Calculated properties

| Compound | Space group | Case | Theory | Remark | Result | observed |
|---|---|---|---|---|---|---|
| orthorhombic MgNiSn2(100) | #65 | 6.9 Å thin film | LDA | doubtful | density of states within about 0.2 eV of the Fermi level 0.657 states/eV per atom | - |
| hexagonal Sc6PtS2 | #189 | - | r²SCAN | - | density of states within about 0.4 eV of the Fermi level 0.975 states/eV per atom; shear modulus (Hill average) 23.84 GPa; Young's modulus (Hill average) 65.65 GPa; elastic constant C11 111.0 GPa; elastic constant C12 99.61 GPa; elastic constant C13 62.51 GPa | - |
| monoclinic BaN3Cl(010) | #11 | 4.4 Å thin film | PET-MAD-S 1.6 (machine-learned potential) | - | surface energy 0.3 J/m2 | - |
| Al2SSe2 | I41md | Te substituting for S, 1 in 6 | HSE | - | calculated widest gap near the Fermi level 3.322 eV; calculated gap between filled and empty levels 3.322 eV | - |
| hexagonal TiAuAl | #187 | - | GGA-PBEsol | - | volume 16 Å³/atom | - |
| tetragonal CaZrFe4Si4 | #123 | neutral vacant silicon site (4-fold site), 40-atom supercell | PBEsol+DMFT | - | largest lasting moment of a d shell in the paramagnet 1.148 μB; largest instantaneous moment of a d shell 2.014 μB | - |
| tetragonal TaPd(110) | #129 | 7.0 Å thin film | r²SCAN+SOC | doubtful: it includes the strain energy of another functional's geometry | surface energy 2.3 J/m2 | - |
| cubic In3P2O8 | #220 | silicon at the phosphorus position, on 1 of 8 sublattice sites | r²SCAN+D3(BJ)-ATM | doubtful: the cell isn't fully relaxed | net spin moment of the cell 1 μB; largest spin moment on one atom 0.038 μB | - |
| tetragonal Zr6AuAg | #139 | neutral vacant gold site, 32-atom supercell, elemental reference states | r²SCAN+SOC | doubtful: it includes the strain energy of another functional's geometry | defect formation energy 2.5 eV | - |
| boron monoselenide | - | silicon at the boron position in a sheet, on 1 of 32 sublattice sites | r²SCAN | - | lattice constant a 3.260 Å; height between the outermost atoms 3.738 Å; mean distance from the doped site to its nearest neighbour 1.942 Å; change in area per atom 1.040 % | - |
| rhombohedral Zr2InN(11-20) | #166 | 6.5 Å thin film | r²SCAN+SOC | - | density of states within about 0.2 eV of the Fermi level 0.550 states/eV per atom | - |
| tetragonal PrAlGe | #109 | - | HSE | - | net moment 0.7 μB/atom | saturation moment per atom = 0.8167 μB (along c, 2 K, saturation magnetization) |
| Ti2Mn2Ir2ZnAl | P-4m2 | neutral Al vacancy, 32-atom cell | r²SCAN | doubtful | density of states within about 0.4 eV of the Fermi level 0.617 states/eV per atom; spin polarisation near the Fermi level -4.65 %; net spin moment of the cell 29.8 μB; largest spin moment on one atom 3.952 μB | - |
| HfNbNiSi2 | C2/m | Mn substituting for Ni, 1 in 6 | r²SCAN+SOC | - | density of states within about 0.4 eV of the Fermi level 0.485 states/eV per atom | - |
| trigonal Cd2Hg2Se3Te | #156 | arsenic at the selenium position (next to 1 Cd and 3 Hg), on 1 of 12 sublattice sites | r²SCAN | - | lattice constant a 4.407 Å; lattice constant c 14.56 Å; mean distance from the doped site to its 4 nearest neighbours 2.567 Å; change in volume per atom -0.479 % | - |
| tetragonal Ti4CuGa5 | #83 | - | r²SCAN+SOC | doubtful: it includes the strain energy of another functional's geometry | energy of formation -0.5 eV/atom | - |
| rhombohedral RuTlF6 | #148 | cobalt at the ruthenium position, on 1 of 4 sublattice sites | GGA-PBEsol | - | substitution energy 1.9 eV | - |
| triclinic CuZn2P2O8 | #2 | - | GGA-PBEsol | - | bulk modulus 91 GPa | - |
| LaCu2SnSb | P4/nmm | - | r²SCAN+SOC | doubtful: it includes the strain energy of another functional's geometry | energy of formation -0.6 eV/atom | - |
| orthorhombic In2SnO5 | #63 | - | MACE-MPA-0+D3(BJ) (machine-learned potential) | - | energy of formation -1.8 eV/atom | - |
| monoclinic Pd7In3(110) | #12 | 7.8 Å thin film | HSE | - | work function 4.4 eV | - |
| tetragonal ZrMoO4(110) | #141 | 5.3 Å thin film | GGA-PBEsol | - | ionization energy 3.8 eV | - |
| monoclinic Ti4Mo(100) | #11 | 8.9 Å thin film | r²SCAN | - | surface energy 2.2 J/m2 | - |
| rhombohedral Cd2Zn2S3Se | #160 | - | HISS | - | calculated band gap 2.6 eV | - |
| orthorhombic Fe2CoNi | #47 | - | GGA-PBEsol | - | volume 11 Å³/atom | - |
| tetragonal Zr2O(001) | #136 | 4.9 Å thin film | SevenNet-0 (machine-learned potential) | - | surface energy 1.5 J/m2 | - |
| trigonal RbKSn2Bi2 | #156 | neutral bismuth self-interstitial, 24-atom supercell, elemental reference states | HSE | doubtful: it includes the strain energy of another functional's geometry | defect formation energy 1.4 eV | - |
| K4BeAs2 | R-3m | Te substituting for As, 1 in 8 | r²SCAN | - | lattice constant a 5.764 Å; lattice constant c 26.22 Å; mean distance from the doped site to its nearest neighbour 2.282 Å; change in volume per atom 4.611 % | - |
| orthorhombic Ca4CuSe5 | #71 | - | PET-MAD-S 1.6 (machine-learned potential) | - | energy of formation -1.8 eV/atom | - |
| SnWO5 | C2 | Al substituting for Sn, 1 in 4 | r²SCAN | - | calculated widest gap near the Fermi level 1.922 eV; calculated gap between filled and empty levels 0.572 eV | - |
| cubic Rb2NbCl6(111) | #225 | 11.5 Å thin film | PET-OMAD-S (machine-learned potential) | - | surface energy 0.1 J/m2 | - |
| monoclinic mercury(II) cyanamide | #12 | - | B1WC | - | calculated band gap 1.7 eV | - |